Q: What does r²SCAN give for Bi substituting for Se in PdSiS2Se (space group C2/m) (1 in 6)?
A: The total magnetic moment per cell is 1 μ_B and the maximum atom-resolved spin moment is 0.192 μ_B.

Q: What does vdW-DF-cx give for Br4ClCs2HfI (space group I4mm)?
A: The E_form is -2.1 eV atom⁻¹.

Q: What does LDA give for an Ag-on-Mg substitution in MgPb3S4 (space group C2/m) (site fraction 1/6) (remark: doubtful: it includes the strain energy of another functional's geometry)?
A: The substitutional energy is 3.2 eV.

Task: estimate the PBEsol result for a (11-20) slab of barium hexafluoronickelate(IV) (≈11 Å thick, F → Br substitution at the outermost F sites).
Answer: electronic density of states near the Fermi level (within about 0.2 eV) 0.515 states/eV per atom, spin polarization near the Fermi level -14.49 % and maximum atom-resolved spin moment 1.706 μ_B

Q: What does PBEsol give for Ag2Cl6KRb (space group P-1)?
A: The V/N is 29 A^3/atom.

Task: estimate the rVV10 result for a neutral vacant S site (site 5 of 5) in Mo3ReS5Se3 (space group Cm) (simulation box of 24 atoms).
Answer: electronic density of states near the Fermi level (within about 0.4 eV) 0.408 states/eV per atom

Q: What does vdW-DF-C09 give for InPd3 (space group Pm-3m)?
A: The electronic density of states near the Fermi level (within about 0.4 eV) is 0.767 states/eV per atom.

Task: estimate the PBEsol result for a neutral As vacancy in BaTiAs2O8 (space group P-3) (36-atom cell, from the pure elements).
Answer: E_form 6.9 eV

Task: estimate the r2SCAN+D4 result for a scheelite-type BiF4Li(101) slab (thickness t = 14.3 Å).
Answer: calculated band gap Eg 5.5 eV

Task: estimate the MGGAC result for the (0001) surface of Ca2Ag6Zn (space group P-3m1) (12.1 Å film) (remark: doubtful).
Answer: electronic density of states near the Fermi level (within about 0.2 eV) 0.286 states/eV per atom

Task: estimate the HSE12s result for a Co2NiRb2S4(110) slab (space group Fmmm) (thickness t = 9.8 Å) (remark: doubtful: it includes the strain energy of another functional's geometry).
Answer: surface energy γ 0.6 J m⁻²

Task: estimate the MS1 result for the (010) surface of HfTiNi2 (space group P21/m) (5.9 Å film).
Answer: vacuum work function 4.0 eV

Q: What does PET-OMat-S (machine-learned potential) give for VPt4 (space group I4/m)?
A: The E_form is -0.4 eV atom⁻¹.

Task: estimate the HSE06+D3 result for AgNCO (space group Cmcm) (remark: doubtful: it relaxed to a cell whose proportions differ from the given one's by over 8%).
Answer: calculated largest energy gap near the Fermi level 3.592 eV and calculated occupied-unoccupied gap 3.592 eV
In the lab, AgNCO (Cmcm) shows an optical gap of 4.0 eV (optical).

Q: What does HSE06 give for Re substituting for Y in fergusonite YNbO4 (space group C2/c) (1 in 8)?
A: The cell parameter a is 6.956 Å, the b-axis lattice constant is 11.03 Å, the c-axis lattice parameter is 5.063 Å, the avg. dopant–NN distance (8 neighbors) is 2.327 Å and the volume change per atom is -0.402 %.

Q: What does r²SCAN give for CdGeK2S3Se (space group Cm)?
A: The hole effective mass (harmonic mean over directions) is 0.894 m_e and the mixing energy relative to K2CdGeSe4 and K2CdGeS4 in the I-42m structure is 3.806 meV/atom.

Task: estimate the r²SCAN result for the (100) surface of La2TaN3O (space group Immm) (7.9 Å film).
Answer: CBM depth below vacuum 1.6 eV

Q: What does HSE03 give for Nb2WSe2Te4 (space group P3m1)?
A: The electronic density of states near the Fermi level (within about 0.4 eV) is 0.523 states/eV per atom.

Q: What does HSE06 give for an OSZn2(110) slab (space group I-42d) (thickness t = 8.7 Å)?
A: The mean NN distance is 2.024 Å, the geometric slab thickness excluding atomic radii is 7.538 Å and the minimum nearest-neighbour distance is 1.860 Å.

Q: What does optB88-vdW give for Cu5NiPt2 (space group R3m)?
A: The net magnetization is 0.1 μB per atom.

Task: estimate the HSE06 result for SiGe3O8 (space group Cc).
Answer: calculated band gap Eg 5.6 eV

Task: estimate the HSE06 result for a Co5Ni(10-10) slab (space group P-62m) (thickness t = 3.7 Å) (remark: doubtful: the run may have ended in a false, metastable or unconverged electronic or spin state).
Answer: electronic density of states near the Fermi level (within about 0.2 eV) 0.161 states/eV per atom, spin polarization near the Fermi level 14.37 % and maximum atom-resolved spin moment 2.321 μ_B

Q: What does PET-MAD-S 1.6 (machine-learned potential) give for Cl6Fr2Te (space group Fm-3m)?
A: The V/N is 32 A^3/atom.

Task: estimate the HSE06 result for the (11-20) surface of Ba6Sr8Ni (space group R-3) (11.3 Å film).
Answer: calculated band gap Eg 0.0 eV